First-principles data

At the r²SCAN level, TaCo2Al3 (space group P4/mmm) shows a unit-cell parameter a of 2.832 Å, a c lattice constant of 9.699 Å, a calculated density of 8.109 g/cc and a mean nearest-neighbour distance of 2.509 Å.

According to HSE06, FeGaO3 (space group P63/mmc) has a total magnetic moment per atom of 1.0 μB/atom. In the lab, FeGaO3 (orthorhombic Pc2_1n, Pna21) shows a saturation moment per atom of 0.09 μB (ceramic, 5 K, vibrating sample magnetometry).

According to SG4, Cs3K3P2 (space group R-3m) has an E_f of 0.0 eV/atom.

At the LDA level, PdAuIn2 (space group P-3m1) shows a volume of 20 Å3/atom.

According to HSE06, GdTlS2 (space group R-3m) has a volume of 27 Å3/atom.

According to PBEsol, Cd4SnSe2Te3 (space group R3m) has a computed band-gap energy of 0.0 eV.

At the rVV10 level, C18H8N4O2 (space group C2/m) (at 4 GPa) shows a harmonic average of the effective mass of holes over crystal directions of 1.603 m0.

At the r2SCAN+D4 level, C17H22B10 (space group P-1) (at 4 GPa) (remark: doubtful: the cell isn't fully relaxed) shows a volume of 8 Å3/atom. Experiment gives C17H22B10 (P-1) at ambient pressure a volume of 9.63 Å³/atom (293 K, diffraction).